Calculated properties

formula & space group & case & experiment & theory & remark & result \\
\hline
Mo₆Cu₇ & R3̄m & +2% biaxial strain in the (0001) plane & - & DFT (LDA) & - & volume 13 Å³/atom \\
Cs2PbSnBr6 & Fm-3m & -0.8% uniaxial strain along [001] & - & DFT (r2SCAN) & - & hole mass (harmonic mean over directions) 0.115 m_e; energy relative to the unstrained cell 0.466 meV/atom; uniaxial stress, positive in tension -0.409 GPa \\
LiAuO₂ & C2/c & - & - & PBE+D4 & - & computed smallest direct gap 1.453 eV \\
Cu₂AuIn & F4̄3m & at 8 GPa & - & SevenNet-l3i5 (machine-learned potential) & - & volume 15 Å³/atom \\
rock-salt GaN & - & - & - & DFT (LDA) & doubtful: it includes the strain energy of another functional's geometry & energy relative to the wurtzite structure 451.4 meV/atom \\
PbSnSbCl & R3m & +2% biaxial strain in the (0001) plane, other dimensions held & - & DFT-PBEsol & - & energy relative to the unstrained cell 6.661 meV/atom; mean in-plane stress, positive in tension 1.769 GPa \\
C & - & sheet, +1.5% biaxial strain in its plane & - & DFT-PBEsol & doubtful & work function 4.4 eV \\
InN & - & +1.5% uniaxial strain along [1-100], other dimensions held & unstrained InN (P63mc): band gap = 0.7 eV (300 K, direct) & hybrid DFT (HSE06) & - & computed band gap 0.4 eV \\
cassiterite (SnO₂) & - & +1.5% uniaxial strain along [001] & unstrained SnO2 (rutile, P42/mnm): highest zone-centre phonon = 782 cm⁻¹ (single crystal, B2g, Raman active) & CHGNet 0.3.0+D3(BJ) (machine-learned potential) & without LO-TO splitting & highest zone-center phonon 652 cm-1 \\
SiC & P6₃/mmc & - & SiC (β, cubic, F-43m): formation enthalpy = -65.3 kJ/mol (298 K) & DFT (r2SCAN) & - & formation energy 0.5 eV/atom \\
Lu2Si2O7 & Fd-3m & - & Lu2Si2O7 (C2/m): volume = 12.51 Å³/atom (293 K, diffraction) & MACE-MPA-0 (machine-learned potential) & - & volume 10 Å³/atom \\
RuCu₂Al₆ & I4/mmm & - & - & PBE+D2 & - & density of states within about 0.2 eV of the Fermi level 0.397 states/eV per atom \\